r2SCAN+D3(BJ) run on tin ditelluride in P21/c finished: average volume per atom = 37.1 Å^3/atom
DFT-HSE06 run on α-B in R-3m finished: conduction-band effective mass = 1.18 m0 [observed: B (β-rhombohedral, R-3m): electron mass 4.5 m_e]
DFT-r2SCAN run on TiNi3 in Pmmn finished: average volume per atom = 11.5 Å^3/atom [observed: TiNi3 (P63/mmc): volume 11.67 Å³/atom (diffraction)]
DFT-HSE06 run on NpTeO5, atomically thin sheet finished: CBM depth below vacuum = 4.43 eV
PET-OMAD-S (machine-learned potential) run on B2 PdAl, +0.8% biaxial strain in the (001) plane finished: average volume per atom = 14.1 Å^3/atom
DFT-r2SCAN run on Ta4Re in I4/m, at 15 GPa finished: ΔV/V0 = -5.579 %
SevenNet-l3i5 (machine-learned potential) run on CoNiPt2 in P-6m2 finished: c44 = 63.13 GPa, νH = 0.358, longitudinal wave velocity of the polycrystalline aggregate = 4.395 km s⁻¹, aggregate shear-wave velocity VS = 2.068 km s⁻¹, ΘD (elastic) = 290.6 K
DFT-PBEsol run on Mg3S2Se in R3m finished: directional harmonic mean hole mass ⟨1/mh*⟩⁻¹ = 0.661 m0